Calculated properties

We ran r²SCAN+U on AgCr3O8 [C2/m] and found that its heat of formation is -1.65 eV atom⁻¹. When orthorhombic SiP2 [Pbam] is calculated with the RPA on formation and cohesion (on r²SCAN's orbitals), the RPA cohesive energy is 3.87 eV atom⁻¹ and the formation energy E_f at the RPA level is -0.15 eV atom⁻¹. When AlTi4Se4S4 [F-43m] is calculated with r2SCAN, the r²SCAN-calculated μ_0M_s is 0.00 T. When MgCrVO4 [Imma] is calculated with derived from the RPA on the spins' coupling (on r²SCAN+U's orbitals), the E_FM − E_AFM for the lowest antiparallel configuration (RPA) is 28 meV per magnetic atom. When the (2 1 0) surface of BeGeN2 [Pna21] is calculated with r2SCAN, the surface formation energy is 2.29 J m-2. We ran r²SCAN+rVV10 on BaZnO2 (barium zincate) [P3121] and found that its volume is 16.6 Å3/atom. In the lab, BaZnO2 (P3121) shows a volume of 16.84 Å³/atom (diffraction). We ran r²SCAN+U on FeZrF6 [P-1] and found that its heat of formation is -3.47 eV atom⁻¹. We ran r2SCAN on the (1 1 2) surface of PdPt3 [I4/mmm] and found that its electron work function is 5.57 eV. When the (12-30) surface of Ag3Au3In [P63/m] is calculated with r2SCAN, the surface formation energy is 0.82 J m-2. When HfTi5N5 [Cm] is calculated with r2SCAN, the heat of formation is -1.82 eV atom⁻¹. We ran r2SCAN on Ag2HgSiS4 [I-42m] and found that its volume is 22.4 Å3/atom. We ran HSE06 on CdO (cadmium(II) oxide) [Fm-3m] and found that its calculated E_gap is 0.90 eV. Measurements on it find an optical gap of 2.3 eV (undoped). When MnFe2Co [I4/mmm] is calculated with r2SCAN, the maximum on-site magnetic moment is 3.55 μB, the μ_0M_s is 0.69 T, the magnitude of the spin polarisation of the Fermi-level density of states is 34 % and the lowest energy among non-FM spin configurations, referenced to FM is -36 meV per magnetic atom. When Cu2V2O7 [Fdd2] is calculated with HSE06, the heat of formation is -1.81 eV atom⁻¹. When ZrSi2 (zirconium disilicide) [Cmcm] is calculated with r2SCAN, the magnetic moment per atom is 0.00 μB/atom. We ran r²SCAN+U on Sr5Cr5O14 [R-3m] (remark: not an altermagnet) and found that its current spin polarization along the optimal direction is 0.00 %, its largest altermagnetic splitting between spin-up and spin-down bands is 0.00 eV and its average altermagnetic (AM) splitting of opposite-spin bands is 0.000 eV. When the (3 3 1) surface of IrIn2 [Fm-3m] is calculated with r2SCAN, the electron work function is 4.32 eV. We ran r²SCAN+rVV10 on Sc4GeN3 [P63/mmc] and found that its heat of formation is -1.90 eV atom⁻¹. We ran r²SCAN+rVV10 on the (12-32) surface of NaBS2 (sodium metathioborate) [R-3c] and found that its surface formation energy is 0.33 J m-2. When Ir3Si2 [P-3m1] is calculated with isotropic Eliashberg theory in r²SCAN, the T_c obtained from the isotropic Eliashberg equations with the r²SCAN functional is 0.0 K. We ran r²SCANh on SrCu3Sn4O12 [Im-3] and found that its volume is 11.3 Å3/atom. When ScCo3B2 [P6/mmm] (nonmagnetic calculation) is calculated with r2SCAN, the calculated density is 6.72 g/cm^3, the cohesive energy of the solid is 5.55 eV atom⁻¹ and the electronic DOS g(E_F) is 0.513 per eV per atom. We ran r2SCAN on the (1 1 0) surface of Ca3BN3 [P4/mmm] and found that its surface formation energy is 0.69 J m-2. When SrCoRuO5 [P21/c] is calculated with r2SCAN, the volume is 12.2 Å3/atom. When Sr2Sc2O5 [Ima2] is calculated with HSE06, the calculated direct gap E_g^dir is 4.71 eV. We ran r2SCAN on CaNiBN [P4/nmm] and found that its magnetic moment per atom is 0.00 μB/atom. When AcBiSe [P4/nmm] is calculated with r²SCAN+rVV10, the magnetic moment per atom is 0.00 μB/atom. When Ca2CrNbO6 [P21/c] is calculated with r2SCAN, the maximum on-site magnetic moment is 2.35 μB, the μ_0M_s is 0.00 T and the lowest energy among non-FM spin configurations, referenced to FM is -18 meV per magnetic atom. We ran r2SCAN on the (130) surface of ThCo2Ni3 [Cmmm] and found that its surface formation energy is 2.10 J m-2. When HfZr3O8 [I-42m] is calculated with r2SCAN, the heat of formation is -3.73 eV atom⁻¹. When the (101) surface of stannite Cu2HgSiTe4 [I-42m] is calculated with r²SCAN+rVV10, the surface formation energy is 0.49 J m-2. We ran r2SCAN on BaRh12Si6 [R-3m] and found that its volume is 15.4 Å3/atom.